First-principles data

Calculations on Co2Ni3Pt3Al4 (space group Pm) (1 + 1 superlattice) with OFR2 yield a calculated band gap of 0.00 eV.

With DD-r2SCANH, we obtain for tetragonal SnSiO4 (space group I-4m2) a calculated band gap of 5.65 eV.

With GGA-PBEsol, we obtain for orthorhombic PtRhIn4 (space group Pmmn) (2/2 superlattice) a calculated band gap of 0.00 eV.

Experiment gives BaO (Fm-3m) a band gap of 3.95 eV. Calculations on NiAs-type BaO with DFT-LDA yield a calculated band gap of 2.35 eV.

As measured, NaYbSe2 (R-3m) has a band gap of 1.9 eV (optical absorption). Calculations on hexagonal NaYbSe2 (space group P63/mmc) with GGA-PBEsol (remark: 4f levels left out) yield a calculated band gap of 1.72 eV.

Calculations on tetragonal Sr3CaCu2Sb2 (space group P-4m2) with HSE06 hybrid DFT yield a calculated band gap of 0.42 eV.

Calculations on cubic CsKNb2N4 (space group F-43m) with GGA-PBEsol yield a calculated band gap of 1.69 eV.

Calculations on orthorhombic CsRb3Pt2Bi2Sb2 (space group Amm2) (1/1 superlattice) with mBJ yield a calculated band gap of 0.83 eV.

Calculations on cubic MgVIrZn (space group F-43m) with SG4 (remark: doubtful: the gap is so narrow that the bands may be crossed or inverted) yield a calculated band gap of 0.02 eV.

With HSE06 hybrid DFT, we obtain for delafossite CuInO2 a calculated band gap of 1.70 eV.

Experimentally, Lu (P63/mmc) has a band gap of 0 eV (a metal, no gap). With LAK, we obtain for Lu (space group P63/mmc) a calculated band gap of 0.00 eV.

Calculations on monoclinic MnPtSe2S2 (space group Cm) (1/1 superlattice) with rMGGAC yield a calculated band gap of 0.00 eV.